With DFT-LDA, we obtain for molybdenum phosphide [P-6m2] (at p = 2.5 GPa) a volume of 14 Å³ per atom. As measured, MoP (P-6m2) at ambient pressure has a volume of 14.35 Å³/atom (diffraction). With MACE-MPA-0 (machine-learned potential), we obtain for LaYbAl2O6 [P-3m1] a volume of 13 Å³ per atom. Calculations on Ir2Pt2GeSi3 [Pm] (ε_[100] = +3%, uniaxial) with PET-OMAD-S (machine-learned potential) yield a volume of 15 Å³ per atom. Calculations on lutetium monosulfide [P6_3/mmc] with GGA-PBEsol yield a volume of 19 Å³ per atom. Experimentally, LuS (Fm-3m) has a volume of 18.85 Å³/atom (diffraction). With PET-OMAD-S (machine-learned potential), we obtain for Cd3HgSTe3 [Pm] ((100) plane strained biaxially by -0.5%) a volume of 32 Å³ per atom. Calculations on ordered V5Sn1.5Si1.5 [P-62m] ((10-10) plane strained biaxially by -1.2%) with GGA-PBEsol yield a volume of 14 Å³ per atom. Calculations on ordered Si0.5Ge0.25Sn0.25 [P3m1] (at p = 1 GPa) with MACE-MPA-0 (machine-learned potential) yield a volume of 24 Å³ per atom. With GGA-PBE, we obtain for Ba2ScNbO6 [P4/mmm] a volume of 15 Å³ per atom. With DFT-LDA, we obtain for sodium bismuth sulfide [P4/mmm] (at p = 1 GPa) a volume of 22 Å³ per atom. Calculations on Mn5Si3-type Y5Si3 (ε_[0001] = -0.5%, uniaxial) with r²SCAN yield a volume of 25 Å³ per atom. Calculations on LuCu6Al6 [Immm] with GGA-PBE yield a volume of 15 Å³ per atom. Calculations on TiOTe [P3m1] with GGA-PBEsol yield a volume of 19 Å³ per atom. Calculations on w-boron nitride with DFT-LDA yield a volume of 6 Å³ per atom. In the lab, BN (F-43m) shows a volume of 5.91 Å³/atom (diffraction). With GGA-PBEsol, we obtain for Na [Im-3m] a volume of 36 Å³ per atom. Experiment gives it a volume of 37.71 Å³/atom (5 K, diffraction). Calculations on K5NaS3 [P-62m] with PET-MAD-S 1.6+D3(BJ) (machine-learned potential) yield a volume of 31 Å³ per atom. Calculations on Ba2SrTi3O9 [Cmmm] ((001) plane strained biaxially by +2%) with GGA-PBEsol yield a volume of 13 Å³ per atom.